Calculated properties

1. cubic La$_2$O$_3$: r2SCAN bulk modulus B 119 GPa [observed: La2O3 (P-3m1): bulk modulus = 102 GPa (powder, high-pressure X-ray diffraction)]
2. LaRhIrGa$_2$ (P4/nmm): r2SCAN total DOS at the Fermi energy calculated with SOC 0.46 per eV per atom
3. La$_3$AgIn$_3$Ge$_2$ (P$\bar{6}$2m): r2SCAN bulk modulus B 66 GPa
4. Hf2AuAl3 (R-3m): r2SCAN CIE L* 78, a* -2, b* coordinate in CIELAB colour space 5, CIELAB chroma 6
5. NaYbSe2 (R-3m): r2SCAN reflectance at 450 nm 17 %, reflectance at 550 nm 12 %, reflectance at 633 nm 9 %, reflectance at 650 nm 9 %
6. ScZnSn (P6$_3$/mmc): r2SCAN Zn-site V$_{zz}$ 0.98 ×10²¹ V/m², Zn quadrupolar asymmetry parameter η$_Q$ 0.00, absolute value of the nuclear quadrupole coupling constant of zinc 2.88 MHz, Zn NQR frequency ν$_{NQR}$ (highest line) 0.864 MHz, Sn-site V$_{zz}$ -0.05 ×10²¹ V/m², Sn quadrupolar asymmetry parameter η$_Q$ 0.00
7. CaLa2Mg5 (I4/mmm): r2SCAN mean Bader atomic volume of calcium 17.2 Å3, mean Bader atomic volume of lanthanum 32.5 Å3, mean Bader atomic volume of magnesium 29.8 Å3
8. CsCl-type TlCl: r2SCAN+rVV10 shifted to the HSE06 gap α at 589 nm (direct transitions only) 0.00 per μm, ideal solar cell efficiency η (thickness L = 0.5 μm, direct absorption) 7.7 %
9. MgNi$_2$Ga$_2$ (P$\bar{3}$m1): r2SCAN unscreened Drude plasma energy 5.98 eV, lowest unscreened intraband plasma energy over electric-field directions 5.84 eV, lowest bulk plasmon energy 14.40 eV, plasmonic quality factor −ε$_1$/ε$_2$ at 633 nm 0.25, solar absorptance at zero transmittance 42 %, daylight transmittance of a 10 nm film 46 %
10. MgSc$_6$Te$_8$ (Fm$\bar{3}$m): r2SCAN+rVV10 reflectance at 450 nm 40 %, reflectance at 550 nm 30 %, reflectance at 633 nm 25 %, reflectance at 650 nm 24 %
11. ZrNi$_{15}$Ge$_4$ (P4/mmm): r2SCAN unscreened Drude plasma energy 1.80 eV, lowest unscreened intraband plasma energy over electric-field directions 1.23 eV, lowest bulk plasmon energy 17.79 eV, plasmonic quality factor −ε$_1$/ε$_2$ at 633 nm 0.47, solar absorptance at zero transmittance 36 %, daylight transmittance of a 10 nm film 20 %
12. GaAl$_4$Sb$_5$ (Imm2): r2SCAN+rVV10 n-type DOS effective mass 0.57 m_e, effective density of states for electrons at T = 300 K 1.1e+19 cm⁻³, energy difference between the first and second conduction bands 0.13 eV, effective mass of holes 0.36 m_e, valence-band density-of-states effective mass 1.1 m_e, effective density of states in the valence band at 300 K 2.9e+19 cm⁻³
13. PtSnF$_6$ (C2/m): r2SCAN+rVV10 calculated minimum vertical gap between the valence and conduction bands 2.02 eV, calculated E$_g$ (with SOC) 1.76 eV
14. MnH2P4O12 (P21/c, no. 14): HSE06 calculated minimum vertical gap between the valence and conduction bands 5.85 eV
15. YFeCo$_2$ (R$\bar{3}$m): r2SCAN product of resistivity and electron mean free path along the least favourable axis 19.9 ×10⁻¹⁶ Ω m², transport spin polarization P$_t$ 22 %
16. CeZrMoO6 (P42nm): r2SCAN+U atomic volume 13.3 Å^3/atom
17. LaY$_4$Se$_5$ (C2/m): r2SCAN volume-normalised absorption cross-section of a small spherical particle in water over 400–700 nm 50 μm²/μm³, volume-normalised absorption cross-section of a small spherical particle in water over 700–1350 nm 6.8 μm²/μm³
18. Sr$_2$Pd$_6$AuGe (C2/m): r2SCAN absolute value of the nuclear quadrupole coupling constant of germanium 59.6 MHz, Ge NQR frequency ν$_{NQR}$ (highest line) 9.88 MHz
19. SrPd$_4$Au$_8$ (I4/mmm): r2SCAN elastic shear modulus 32.3 GPa, Young's modulus E 89.3 GPa, Poisson's ratio (μ) 0.38, theoretical density 14.5 g cm⁻³, B 127 GPa, elastic anisotropy index Aᵁ 1.3
20. NiAuF$_5$ (C2/c): r2SCAN+U atomic volume 13.0 Å^3/atom
21. YPt$_3$Ga$_2$ (P6$_3$/mmc): r2SCAN Y 4d PDOS at E$_F$ (states/eV/Y atom) 0.42, Pt 5d PDOS at E$_F$ (states/eV/Pt atom) 0.24, Ga 4s PDOS at E$_F$ (states/eV/Ga atom) 0.053, Ga 4p PDOS at E$_F$ (states/eV/Ga atom) 0.23
22. AcNiSi$_3$ (I4mm): r2SCAN atomic volume 18.0 Å^3/atom
23. Hg$_3$NbF$_6$ (P$\bar{3}$1m): r2SCAN+rVV10 total DOS at the Fermi energy calculated with SOC 0.09 per eV per atom
24. Y$_6$Ru$_2$Ga (Immm): r2SCAN mean Bader atomic volume of yttrium 20.6 Å3, mean Bader atomic volume of ruthenium 32.8 Å3, mean Bader atomic volume of gallium 38.8 Å3